First-principles data

formula	symmetry	system	method	result	measured
NaMgGe	P4/nmm	-	PET-OMat-S (machine-learned potential)	volume 24 Å³ per atom	-
InPS4	I-4, #82	-	GGA-PBEsol	formation energy -0.4 eV per atom	-
CN2Ta2W	P3m1, #156	-	GGA-PBEsol	density of states within about 0.2 eV of the Fermi level 0.113 states/eV per atom; shear modulus (Hill average) 257.4 GPa; Young's modulus (Hill average) 627.7 GPa; elastic constant C11 675.4 GPa; elastic constant C12 233.4 GPa; elastic constant C13 167.2 GPa	-
CNTi2	R3m, #160	-	GGA-PBE	volume 13 Å³ per atom	-
GaLi	Fd-3m, #227	(001) in-plane biaxial strain of -2%	GGA-PBEsol	calculated band gap 0.0 eV	-
Cu3Au-type PbPt3	-	-	GGA-PBEsol	elastic constant C44 65.36 GPa; Poisson's ratio (Hill average) 0.382; longitudinal speed of sound in a polycrystal 3.766 km/s; transverse speed of sound in a polycrystal 1.645 km/s; elastic Debye temperature 216.1 K	-
zinc-blende cadmium telluride	-	(001) in-plane biaxial strain of -2%	LAK	calculated band gap 1.1 eV	unstrained CdTe (F-43m): band gap = 1.45 eV (298 K)
cubic rubidium selenide	-	-	PET-OMAD-S (machine-learned potential)	volume 42 Å³ per atom	volume = 42.97 Å³/atom (diffraction)
B2 ScRu	Pm-3m	+1% biaxial strain in the (001) plane	r²SCAN	volume 16 Å³ per atom	unstrained ScRu (Pm-3m): volume = 16.43 Å³/atom (diffraction)
AlBTi3	Pm-3m, #221	-	GGA-PBEsol	electron-phonon coupling constant λ 0.392; electrons' mean free path at 300 K 3.141 nm	-
Si4Ti2WZr	I-4m2, #119	-	r²SCAN	volume 17 Å³ per atom	-
GaN3Sc2	I4/mmm, #139	-1.5% uniaxial strain parallel to [001]	GGA-PBEsol	hole mass (harmonic mean over directions) 0.352 m_e; shear modulus (Hill average) 146.7 GPa; Young's modulus (Hill average) 359.0 GPa; elastic constant C11 408.3 GPa; elastic constant C12 66.00 GPa	-
La2PSe	P4/mmm, #123	-	PET-OMAD-S (machine-learned potential)	bulk modulus 68 GPa	-
CNNb3	R3m, #160	-	r²SCAN+D3(BJ)-ATM	density of states within about 0.2 eV of the Fermi level 0.496 states/eV per atom; Drude plasma energy (mean over directions) 5.477 eV; Drude plasma energy (in the basal plane) 5.464 eV; Drude plasma energy (along c) 5.502 eV; resistivity times mean free path, ρλ (mean over directions) 8.796 10⁻¹⁶ Ω m²; resistivity times mean free path, ρλ (in the basal plane) 8.578 10⁻¹⁶ Ω m²	-
Ca2N (dicalcium nitride)	R-3m, #166	-	GGA-PBEsol	formation energy -0.8 eV per atom	-
MgO4Zn3	P-43m, #215	-	GGA-PBEsol	bulk modulus 139 GPa	-